Within PBEsol, ordered Sn0.5Si0.5O2 [P2, no. 3] (+0.8% biaxial strain in the (100) plane) is found to have a lattice constant a of 5.706 Å, a lattice constant b of 5.319 Å, a lattice constant c of 8.463 Å, a density of 4.133 g/cm³, a mean distance to the nearest neighbour of 1.726 Å and a shortest distance from Si to its first shell of neighbours of 1.636 Å.

Within MACE-MPA-0 (machine-learned potential), γ-AlTi (+2.4% biaxial strain in the (100) plane, other dimensions held) is found to have a lowest optical phonon at the zone centre (negative if imaginary) of 202.6 cm⁻¹.

Within PBEsol, SnZrBa2O6 [P4/mmm, no. 123] is found to have a mean electron mass of 0.31 electron masses.

ordered AlP0.5Sb0.5 [P-4m2, no. 115] (on the lattice of Al2AsSb) was studied in PBEsol (remark: without LO-TO splitting), where its top optical phonon equals 352 cm⁻¹.

Within PET-OMat-S (machine-learned potential), ordered Cd0.5Zn0.5S [P3m1, no. 156] is found to have a shear modulus (Hill average) of 23.41 GPa, a Young's modulus (Hill average) of 62.01 GPa, an elastic constant C11 of 87.97 GPa, an elastic constant C12 of 44.17 GPa, an elastic constant C13 of 38.91 GPa and an elastic constant C33 of 111.6 GPa.

NbTaLi2O6 [R3, no. 146] (+3.6% shear strain between [0001] and [1-100]) was studied in PBE, where its energy relative to the unstrained cell equals 0.692 meV/atom and its shear stress equals 0.521 GPa.

WTi3O8 [C2/m] (+0.75% biaxial strain in the (010) plane) was studied in CHGNet 0.3.0 (machine-learned potential), where its energy relative to the unstrained cell equals 0.628 meV/atom and its mean in-plane stress, positive in tension equals 1.131 GPa.

TiZrSr2O6 [Fm-3m, no. 225] was studied in PBEsol, where its lowest optical phonon at the zone centre (negative if imaginary) equals -142.3 cm⁻¹, its mean electronic relative permittivity equals 5.355, its long-wavelength refractive index (mean over directions) equals 2.314 and its birefringence (extraordinary less ordinary index) equals 0.000.

SrPbZrTiO6 [F-43m] was studied in PW91, where its volume equals 13.3 Å³ per atom.

Co3Ru [R-3m, no. 166] was studied in optB88-vdW, where its density of states within about 0.2 eV of the Fermi level equals 1.380 states/eV per atom, its mean Fermi velocity equals 3.043 10⁵ m/s, its spin polarisation near the Fermi level equals -31.49 % and its largest spin moment on one atom equals 1.559 μB.

hexagonal InNi2 [P63/mmc, no. 194] (at 4.5 GPa) was studied in PBEsol (remark: doubtful: the average over energy may be far from the value at the Fermi level itself, and can even change the other way), where its density of states within about 0.2 eV of the Fermi level equals 0.657 states/eV per atom.

rock-salt LiH was studied in PBE, where its Poisson's ratio (Hill average) equals 0.074, its longitudinal speed of sound in a polycrystal equals 10.89 km/s, its transverse speed of sound in a polycrystal equals 7.386 km/s and its elastic Debye temperature equals 1194 K. In experiments on LiH (Fm-3m), the Poisson's ratio is 0.106 (isotropic average of measured elastic constants), the longitudinal speed of sound is 10.05 km/s (polycrystal, 298 K, 7Li isotope, ultrasound), the transverse speed of sound is 7.18 km/s (polycrystal, 298 K, 6Li isotope, ultrasound) and the Debye temperature is 953 K (0 to 300 K, calorimetric, 7LiH, average over temperature range).

ordered Ta0.2Nb0.8C [C2/m, no. 12] was studied in PBEsol, where its shortest distance from C to its first shell of neighbours equals 2.207 Å and its longest distance from C to its first shell of neighbours equals 2.241 Å.

Lu5Sn3 [P63/mcm] was studied in AM05 (remark: doubtful: the average over energy may be far from the value at the Fermi level itself, and can even change the other way), where its density of states within about 0.4 eV of the Fermi level equals 0.567 states/eV per atom.

Within PBEsol, ZnCd3S2Se2 [Cmm2, no. 35] is found to have a mean electron mass of 0.09 electron masses.

ordered Hf0.5Zr0.5O2 [Cmmm, no. 65] was studied in PBE+U, where its volume equals 13.0 Å³ per atom.

Mo3V3Al2 [Pmm2, no. 25] was studied in PBE, where its volume equals 14.8 Å³ per atom.

Within PBE, ordered Ga0.4Al0.6Sb [Cm, no. 8] (-4.5% biaxial strain in the (001) plane, other dimensions held) is found to have a hole mass (harmonic mean over directions) of 0.146 m_e, an energy relative to the unstrained cell of 48.80 meV/atom and a mean in-plane stress, positive in tension of -6.296 GPa.

HfSiO4 [I41/amd] (+3.38% shear strain between [100] and [001]) was studied in PBE, where its calculated smallest direct gap equals 5.626 eV.

Within PET-MAD-S 1.6 (machine-learned potential), CuBa2Se3 [P-6, no. 174] is found to have a volume of 39.3 Å³ per atom.

Within PBE, Mg2Bi [P6/mmm] is found to have a volume of 26.3 Å³ per atom.

Within PBE, rock-salt HfN [Fm-3m] (at 10 GPa) is found to have a calculated band gap of 0.00 eV. Experimentally, HfN (Fm-3m) at ambient pressure has a band gap of 0 eV (a metal, no gap).

gamma-InSe [R3m, no. 160] was studied in LDA (remark: doubtful: it includes the strain energy of another functional's geometry), where its energy relative to the P63/mmc structure equals -2.37 meV/atom.

Within PET-OMat-S+D3(BJ) (machine-learned potential), As2Sb2S3Te3 [Cm, no. 8] is found to have an energy of formation of -0.12 eV per atom.

ordered Sn0.125Ge0.125Si0.75 [R3m, no. 160] (+1.2% biaxial strain in the (0001) plane) was studied in PBEsol, where its energy relative to the unstrained cell equals 3.548 meV/atom and its mean in-plane stress, positive in tension equals 2.131 GPa.

BiCuOTe [P4/nmm, no. 129] (-1% biaxial strain in the (001) plane) was studied in PBE, where its density of states within about 0.2 eV of the Fermi level equals 0.095 states/eV per atom, its energy relative to the unstrained cell equals 1.628 meV/atom and its mean in-plane stress, positive in tension equals -1.211 GPa.

WZrS4 [P-6m2, no. 187] was studied in GFN1-xTB (tight binding) (remark: doubtful: it relaxed to a cell whose proportions differ from the given one's by over 8%), where its lowest optical phonon at the zone centre (negative if imaginary) equals 23.73 cm⁻¹.

Ti3Co3GeSi2 [P-6] was studied in LDA, where its energy of formation equals -0.83 eV per atom.

Within LDA, NaSi2N3 [Cmc21, no. 36] (+2.25% shear strain between [100] and [001]) is found to have an energy relative to the unstrained cell of 1.523 meV/atom and a shear stress of 2.091 GPa.

Within PBE, BiNbLi2O6 [R-3, no. 148] (+0.75% biaxial strain in the (0001) plane) is found to have a calculated smallest direct gap of 1.487 eV.

rock-salt LuS [Fm-3m, no. 225] was studied in r²SCAN, where its bulk modulus equals 113 GPa.

PtFe5 [Cmmm] was studied in PBE, where its density of states at the Fermi level equals 0.622 states/eV per atom, its spin polarisation near the Fermi level equals -49.82 % and its largest spin moment on one atom equals 2.731 μB.